Calculated properties

MgTiFe4 (F-43m), +1% uniaxial strain along [111], other dimensions held / LDA / density of states within about 0.2 eV of the Fermi energy: 0.779 states/eV per atom / spin polarisation in the vicinity of the Fermi level: 5.43 % / largest atomic spin magnetic moment: 1.368 Bohr magnetons / MCA energy (positive for easy-axis anisotropy): -0.001 meV per atom / magnetocrystalline anisotropy energy density (positive for an easy axis): -0.012 MJ/m³ / element-resolved orbital moment for the most magnetic element: 0.037 Bohr magnetons
As<sub>2</sub>S<sub>3</sub> (P-1, no. 2) / HSE06+D3 / unit cell dimension a: 5.794 Å / unit-cell parameter b: 8.853 Å / cell length c: 10.60 Å / density: 3.176 g cm⁻³ / average distance from each atom to its closest neighbor: 2.251 Å / shortest center-to-vertex distance in the As coordination polyhedron: 2.244 Å; vs expt.: a = 5.758, b = 8.717, c = 10.268 Å (single crystal, single-crystal X-ray diffraction, on the paper's own axes); As2S3 (phase not stated): density = 3490 kg/m³
ZrS2 (P63mc), -0.5% biaxial strain in the (0001) plane / HSE06+D3 / calculated lowest direct bandgap: 2.563 eV / reciprocal of the direction-averaged inverse hole effective mass: 0.397 m_0 / E(ε) − E(0): 0.656 meV per atom / average in-plane stress (σ<sub>xx</sub> + σ<sub>yy</sub>)/2 (tensile > 0): -0.807 GPa
Ni3Al (Cmmm) / rSCAN (remark: doubtful: it includes the strain energy of another functional's geometry) / ΔH<sub>f</sub>: -0.33 eV per atom; vs expt.: Ni3Al (L1_2, Pm-3m): formation enthalpy = -37.5 kcal/mol
zirconium arsenide (Zr<sub>3</sub>As<sub>4</sub>) (I-43d, no. 220), -2.4% strain along the [001] axis, no transverse cell relaxation / r2SCAN / average distance from each atom to its closest neighbor: 2.744 Å / shortest center-to-vertex distance in the As coordination polyhedron: 2.736 Å / distance from As to its farthest first-shell neighbor: 3.083 Å
ordered MgS<sub>0.25</sub>Se<sub>0.25</sub>Te<sub>0.5</sub> (C2/m, no. 12) / r2SCAN / calculated VBM–CBM gap: 0.96 eV
C<sub>18</sub>H<sub>12</sub>CuS<sub>12</sub> (P-1, no. 2) / r2SCAN+rVV10 / density of states within about 0.4 eV of the Fermi energy: 0.134 states/eV per atom
Ti-Ru-Ga compound TiRu<sub>2</sub>Ga (Fm-3m, no. 225), in the unit cell of TiCo<sub>2</sub>Ga / rSCAN / density of states within about 0.2 eV of the Fermi energy: 0.758 states/eV per atom / Fermi velocity averaged over the Fermi surface: 3.860 10⁵ m/s
Zn-Cu-Ag compound ZnCu<sub>2</sub>Ag (P4/mmm, no. 123) / HSE06 / C13: 95.99 GPa / C33: 131.6 GPa / C44: 61.62 GPa / Poisson's ratio (Hill): 0.341 / longitudinal wave velocity of the polycrystalline aggregate: 4.221 km/s / v<sub>t</sub> (polycrystal): 2.075 km/s
VNi2Al (P4/mmm) / HISS / density of states within about 0.2 eV of the Fermi energy: 0.502 states/eV per atom / Fermi velocity averaged over the Fermi surface: 4.101 10⁵ m/s
ordered Zr<sub>0.75</sub>Ti<sub>0.25</sub>O<sub>2</sub> (P-43m, no. 215), +2.4% isotropic strain within the (001) plane / MN15-L / CBM effective mass: 1.76 m_0
Pd-Ag-Bi compound Pd<sub>9</sub>AgBi<sub>2</sub> (P4/mmm, no. 123), under 4 GPa / r2SCAN / density of states within about 0.4 eV of the Fermi energy: 0.586 states/eV per atom
cesium hafnium oxide (Cs<sub>2</sub>HfO<sub>3</sub>) (P2<sub>1</sub>/c, no. 14) / PBEsol / volume per atom: 25.0 Å^3/atom
ordered HgS<sub>0.25</sub>Te<sub>0.75</sub> (P-43m, no. 215), +0.75% isotropic strain within the (001) plane / SevenNet-l3i5+D3(BJ) (machine-learned potential) / E(ε) − E(0): 0.268 meV per atom / average in-plane stress (σ<sub>xx</sub> + σ<sub>yy</sub>)/2 (tensile > 0): 0.172 GPa
cesium vanadium chloride (CsVCl<sub>3</sub>) (P6<sub>3</sub>/mmc, no. 194), +0.5% isotropic strain within the (0001) plane / PBEsol+U (remark: doubtful) / net magnetization: 0.60 μ_B/atom
hafnium titanium nickel germanide (Hf<sub>2</sub>TiNi<sub>4</sub>Ge<sub>4</sub>) (Immm, no. 71), +0.8% uniaxial deformation along [010] / PBEsol / volume per atom: 14.2 Å^3/atom